[PBEsol] Ga2TaTi4V [I4/mmm, tetragonal], lattice fixed to that of TaVMn4Ga2: lowest q = 0 optical phonon frequency ν_opt (minus sign if imaginary) = 48.69 cm⁻¹
[MACE-MPA-0 (machine-learned potential)] LiNaSe2Zn [P3m1, trigonal] (remark: without LO-TO splitting): highest Γ-point phonon frequency = 375 cm⁻¹
[HSE06] CsIr3Rb2S6 [Cm, monoclinic], -1% (001) biaxial strain: calculated energy gap = 2.3 eV
[r2SCAN+D3(BJ)] Br5ClIn2 [P1, triclinic] (remark: doubtful): direction-averaged hole mass mh (harmonic mean) = 1.644 mₑ
[EAM (force field)] MgTiPtPd [F-43m]: bulk modulus B0 = 154 GPa
[BEEF-vdW] AuGaY [P63/mmc, hexagonal]: near-Fermi-level density of states (DOS, window half-width ≈ 0.2 eV) = 0.523 states/eV per atom
[HSE06] BaBi2Na2Sr [P-4m2, tetragonal]: ΔHf = -0.8 eV atom⁻¹
[PET-OMat-S (machine-learned potential)] AsSc4Se3 [Cmmm, orthorhombic], +3% biaxial strain parallel to (001), zero out-of-plane strain: lowest q = 0 optical phonon frequency ν_opt (minus sign if imaginary) = 70.34 cm⁻¹
[PET-OMAD-S (machine-learned potential)] zincblende cadmium(II) sulfide [F-43m, cubic]: cell volume per atom = 25 Å³ per atom; vs expt.: volume 24.81 Å³/atom (diffraction)
[optPBE-vdW] AlNiSb [F-43m, cubic]: near-Fermi-level density of states (DOS, window half-width ≈ 0.2 eV) = 0.305 states/eV per atom, mean magnitude of the group velocity on the Fermi surface = 7.183 10⁵ m/s
[HSE06] Al2As2InP [Imm2, orthorhombic], P = 2 GPa: calculated energy gap = 2.2 eV
[r2SCAN] Heusler GaNi2Ti [Fm-3m, cubic]: lowest q = 0 optical phonon frequency ν_opt (minus sign if imaginary) = 119.1 cm⁻¹
[r2SCAN] AgCu3Pt [R3m, rhombohedral]: ρ = 12.07 g cm⁻³, mean nearest-neighbor separation = 2.573 Å, unit-cell edge length a = 2.695 Å, cell length c = 32.38 Å, average distance from the Pt site to its 12 nearest neighbors = 2.743 Å
[SevenNet-0 (machine-learned potential)] BiCuS4Zr [Imma, orthorhombic], P = 0.5 GPa (remark: without LO-TO splitting): highest Γ-point phonon frequency = 320 cm⁻¹
[PET-OMat-S+D3(BJ) (machine-learned potential)] PbMg4Se5 [Imm2]: bulk modulus B0 = 38 GPa
[r2SCAN] CoPdAgIn [Pmmm], +4.5% shear strain between [001] and [010]: mean nearest-neighbor separation = 2.785 Å, shortest center-to-vertex distance in the Ag coordination polyhedron = 2.785 Å, first-shell Ag bond distance (max.) = 2.941 Å